DFT results

SnCs2GeI4Br2 (Pmmm, orthorhombic), 1 + 1 superlattice | DFT-PBEsol | hole mass (harmonic mean over directions) 0.321 m_e
SnSe2, sheet | PBE+D3 | electron affinity 5.0 eV
BiSbSeTe2, 2D sheet, two layers, parallel, Te over Sb | DFT-HSE06 | calculated smallest direct gap 0.868 eV
Mn3Cu3Sn2 (P-3m1), 2 + 2 superlattice | DFT-PBE | net magnetic moment 1.1 μB/atom
α-titanium (P63/mmc, hexagonal) | EAM (force field) | volume 18 Å³/atom; vs measured: volume = 17.64 Å³/atom (diffraction)
cubic barium titanate (Pm-3m, cubic) | DFT-PBE | calculated band gap 1.8 eV; vs measured: band gap = 3.41 eV (thermal gap from high-temperature equilibrium conductivity (above 600 C), conductivity minimum vs PO2)
tungsten disulfide, 2D sheet | HSE06@PBE (remark: doubtful: the step to a band edge, which was taken from another method's bands, may not hold here) | calculated band gap 2.6 eV
ordered NiGe0.5Si0.5 (Pmm2, orthorhombic) | PW91 | density of states within about 0.4 eV of the Fermi level 0.317 states/eV per atom
iron(II) iodide, 2D sheet, two layers, parallel, I over a deeper I | DFT-PBE | net magnetic moment 1.3 μB/atom
LuCsSe2 (R-3m, rhombohedral) | LAK | formation energy -1.9 eV/atom
Ge2Sb2S5, 2D sheet, two layers, parallel, S over Sb | PBE0@PBE | calculated band gap 1.4 eV
GaScCu2O4 (P-6m2, hexagonal), 2 + 2 superlattice | DFT-PBEsol | volume 12 Å³/atom
SnGeTeSe (Cm, monoclinic), 4 + 4 superlattice | DFT-PBE | formation energy -0.2 eV/atom
SnTiZrHfO8 (P2, monoclinic), 1 + 1 superlattice | SevenNet-l3i5+D3(BJ) (machine-learned potential) | volume 14 Å³/atom
ordered GaSe0.5S0.5, 2D sheet | rSCAN (remark: doubtful: it includes the strain energy of another functional's geometry) | formation energy -0.7 eV/atom
SnZrSe2S2 (P3m1, trigonal), 2 + 2 superlattice | PBE+D3(BJ) | density 5.040 g/cm³ | mean distance to the nearest neighbour 2.615 Å | lattice constant a 3.714 Å | lattice constant c 11.92 Å | mean distance from S to its 3 nearest neighbours 2.575 Å | mean distance from Se to its 3 nearest neighbours 2.693 Å
NaLiClI (R3m) | PBEsol0 | calculated band gap 4.9 eV
NaCl-type cadmium telluride | WC | calculated band gap 0.0 eV; vs measured: CdTe (sphalerite, F-43m): band gap = 1.5 eV (at Γ)
NbTaTi2Si2Ge2 (Pmm2, orthorhombic), 2 + 2 superlattice | DFT-PBE | mean distance from Nb to its 12 nearest neighbours 2.854 Å
Nb2CN (R-3m, rhombohedral) | DFT (LDA) | density of states within about 0.4 eV of the Fermi level 0.454 states/eV per atom
ScSbSe2Te, 2D sheet, two layers, parallel, Te over Se | PBE+D3(BJ) (remark: doubtful) | electron affinity 3.9 eV
CdMg3Se4 (Cm) | TPSS | hole mass (harmonic mean over directions) 0.483 m_e
wurtzite gallium nitride (P63mc, hexagonal) | DFT-PBE | volume 12 Å³/atom; vs measured: volume = 11.52 Å³/atom (diffraction)
ruthenium (Fm-3m, cubic) | LDA (VWN) | density of states within about 0.4 eV of the Fermi level 1.109 states/eV per atom | Drude plasma energy (mean over directions) 10.38 eV | resistivity times mean free path, ρλ (mean over directions) 3.558 10⁻¹⁶ Ω m²; vs measured: Ru (P63/mmc): product of resistivity and mean free path = 5.06 10⁻¹⁶ Ω m² (film, by Fuchs' model, Fuchs-Sondheimer fit of resistivity against thickness)
InTi2N (P63/mmc, hexagonal) | DFT (LDA) | density of states within about 0.4 eV of the Fermi level 0.530 states/eV per atom
CoNi3Al8 (C2/m) | DFT-r2SCAN | calculated band gap 0.0 eV
rocksalt hafnium nitride | DFT-PBE | density of states within about 0.4 eV of the Fermi level 0.299 states/eV per atom
NbMoS4 (Cm) | r²SCAN+D3(BJ) (remark: doubtful) | density of states within about 0.4 eV of the Fermi level 0.408 states/eV per atom
CuPt-ordered Ga2SbAs (R3m) | DFT-PBE | calculated band gap 0.0 eV; vs measured: GaAs0.5Sb0.5 (alloy, F-43m): band gap = 0.81 eV
tetragonal lead titanate (P4mm, tetragonal) | revTPSS (remark: doubtful) | mean electron effective mass 1.03 m_e
BiNa6P (P-3m1, trigonal), 2 + 2 superlattice | DFT-PBEsol | calculated band gap 0.0 eV
SnZrSrBaO6 (P4mm, tetragonal), 1 + 1 superlattice | rigid-ion Morse (force field) | elastic Debye temperature 541.0 K